DFT results

Formula, Space group, Case, Functional, Remark, Result, observed
wurtzite AlN with charge-compensating vacancies on 2.08% of cation sites and 2.08% of N sites, -, "no external stress, supercell composition Al47N47", HSE06, this method missed its lab check, theoretical Eg (counting any defect levels) 2.46 eV, -
5-layer stack of WSe2 in AbA BcB CaC BcB CbC stacking, -, "stacking listed bottom to top, anions in uppercase", HSE06 on r2SCAN+rVV10 geometries, not checked against measurements, theoretical Eg 1.64 eV, -
"HfO2 with the monoclinic P21/c structure, Mg acceptors on 3.12% of the cation sublattice, O-site vacancies (1.56%) providing charge compensation", -, "on a (001) polar-phase template at -3% epitaxial strain, in its own energetically favored orientation, one Hf31MgO63 quasirandom configuration", HSE06 on r2SCAN+rVV10 geometries, not checked against measurements, theoretical Eg (counting any defect levels) 5.57 eV, -
t-phase HfO2 (P42/nmc) with 75 cation % Zr filled layer by layer into adjacent cation planes stacked along [100] of the polar phase, -, "no external stress, supercell composition Zr24Hf8O64", HSE06 on r2SCAN+rVV10 geometries, -, theoretical Eg (counting any defect levels) 5.80 eV, -
polar o-ZrO2 co-doped on the cation sublattice with Gd (3.12%) and Nb (3.12%), -, "stress-free, one Zr30GdNbO64 SQS, homogeneous ferroelectric reversal along the tetragonal-mediated path", HSE06 on r2SCAN+rVV10 geometries, 4f levels left out, theoretical Eg (at the transition state) 4.86 eV, -
"180° domain wall parallel to (31-40) in ZnO (wurtzite, P6_3mc)", -, "IDB* structure, kink-kink separation 3.5 cells, kink-mediated wall motion using the existing kinks, ε_biax = -3% (⊥ polar axis)", HSE06 on r2SCAN+rVV10 geometries, not checked against measurements; small changes of the gap are unreliable, "theoretical Eg (of a single domain, on the supercell's k-mesh) 2.50 eV; theoretical Eg (with the walls, on the supercell's k-mesh) 2.51 eV; valence band maximum relative to that of a single domain 0.04 eV; CBM relative to the single-domain CBM 0.05 eV", -
Zr-substituted perovskite BaTiO3 (5 Zr on Ti sites per 8 formula units), -, "one quasi-random cell, stress-free, space group Amm2", DD-PBE0 on r2SCAN+rVV10 geometries, not checked against measurements; functionals give different space groups, theoretical Eg 4.45 eV, -
monoclinic (P21/c) HfO2 with Sc on 6.25% of the cation sites and compensating vacancies on 1.56% of the O sites, -, "clamped to the polar phase's (001) plane at 0% biaxial strain, in its own lowest orientation, one quasi-random Hf30Sc2O63 cell", r2SCAN, not checked against measurements, theoretical Eg (counting any defect levels) 4.16 eV, -
"B-doped layered hexagonal GaN (16.7% of cation sites, layers held flat)", -, "wz (0001) in-plane lattice, ε∥ = +1%, 1 SQS, Ga40B8N48", r2SCAN, the same calculation in HSE06 missed its lab check, theoretical Eg (counting any defect levels) 2.14 eV, -
antipolar orthorhombic Pbca HfO2 with cation fractions of 3.12% gadolinium and 3.12% niobium, -, "fully relaxed, single Hf30GdNbO64 SQS", PBEsol, not checked against measurements; 4f levels left out, theoretical Eg (counting any defect levels) 3.21 eV, -
a (100) superlattice of rutile TiO2 and ZrO2, -, "2 and 2 cation planes in turn, stress-free, space group Pc", HSE06 on r2SCAN+rVV10 geometries, not checked against measurements, theoretical Eg 3.97 eV, -
"180° domain wall parallel to (10-10) in GaP (wurtzite, P6_3mc)", -, zigzag inversion domain boundary IDB*, r2SCAN+rVV10, not checked against measurements; small changes of the gap are unreliable, "theoretical Eg (of a single domain, on the supercell's k-mesh) 1.73 eV; theoretical Eg (with the walls, on the supercell's k-mesh) 1.73 eV; valence band maximum relative to that of a single domain -0.03 eV; CBM relative to the single-domain CBM -0.03 eV", -
zinc blende Al0.75Sc0.25N with La on 8.33% of the cation sites, -, "stress-free, one quasi-random Al32Sc12La4N48 cell", HSE06 on r2SCAN+rVV10 geometries, this method missed its lab check, theoretical Eg (counting any defect levels) 3.59 eV, -
Sr5Ti4O13, Ccce, -, DD-PBE0 on r2SCAN+rVV10 geometries, -, theoretical Eg 3.39 eV, "Sr5Ti4O13 (I4/mmm): band gap 3.37 eV (film, 48.4 nm, in the basal plane, ellipsometry and reflectivity)"
"(Li, Nb) co-doped layered hexagonal GaN with 12.5% Li and 12.5% Nb on the cation sites, layers held flat", -, "fully relaxed, single Ga36Li6Nb6N48 SQS", HSE06 on r2SCAN+rVV10 geometries, this method missed its lab check, theoretical Eg (counting any defect levels) 1.02 eV, -
wurtzite GaN doped with 16.7% Y on the cation sites, -, "(0001) film, biaxial strain ε = -3%, one quasi-random cation arrangement in a Ga40Y8N48 cell", LDA, the same calculation in HSE06 missed its lab check, theoretical Eg (counting any defect levels) 2.09 eV, -
(110)-oriented SrTiO3/CaHfO3 perovskite superlattice, -, "1 and 1 cation planes in turn, stress-free, space group Ccc2", DD-PBE0 on r2SCAN+rVV10 geometries, not checked against measurements, theoretical Eg 5.03 eV, -
"Pbcn-phase HfO2 with In and Nb substituting 6.25% and 6.25% of the cations, respectively", -, "fully relaxed, single Hf28In2Nb2O64 SQS", HSE06 on r2SCAN+rVV10 geometries, not checked against measurements, theoretical Eg (counting any defect levels) 5.18 eV, -
polar orthorhombic (Pca21) Hf0.5Zr0.5O2 with Y on 6.25% of the cation sites and compensating vacancies on 1.56% of the O sites, -, "(001) layer under equibiaxial strain of -2%, one Hf15Zr15Y2O63 special quasi-random cell, domain-wall-free polarization reversal through the tetragonal phase", HSE06 on r2SCAN+rVV10 geometries, -, theoretical Eg (at the transition state) 5.28 eV, -
"Hf0.5Zr0.5O2:Ti (Pca2₁, Ti on 6.25% of cation sites)", -, "(111) film, -1% biaxial strain, one Hf15Zr15Ti2O64 SQS, lowest-barrier unconstrained switching path found, 32 f.u.", HSE06 on r2SCAN+rVV10 geometries, -, theoretical Eg (at the transition state) 4.74 eV, -
polar o-HfO2 co-doped on the cation sublattice with Y (12.5%) and Nb (12.5%), -, "zero stress, one Hf24Y4Nb4O64 SQS supercell, best unconstrained minimum-energy path found for switching 32 f.u.", HSE06 on r2SCAN+rVV10 geometries, -, theoretical Eg (at the transition state) 4.68 eV, -
"Al,Y-codoped t-Hf0.5Zr0.5O2 (P42/nmc) with 6.25% Al and 6.25% Y on the cation sublattice and 3.12% of O sites vacant for charge compensation", -, "fully relaxed, single Hf14Zr14Al2Y2O62 SQS", r2SCAN+rVV10, "not checked against measurements; the tetragonal cell is distorted, and is tetragonal only on average", theoretical Eg (counting any defect levels) 4.45 eV, -
polar orthorhombic (Pca21) HfO2 with Sm on 12.5% of the cation sites and compensating vacancies on 3.12% of the O sites, -, "zero stress, single Hf28Sm4O62 SQS cell, homogeneous polarization switching with polar and spacer layers interchanged", HSE06 on r2SCAN+rVV10 geometries, 4f levels left out, theoretical Eg (at the transition state) 5.36 eV, -
wurtzite GaN with La on 16.7% of the cation sites, -, "(0001) film at -3% biaxial strain, one quasi-random Ga40La8N48 cell", r2SCAN, the same calculation in HSE06 missed its lab check, theoretical Eg (counting any defect levels) 1.65 eV, -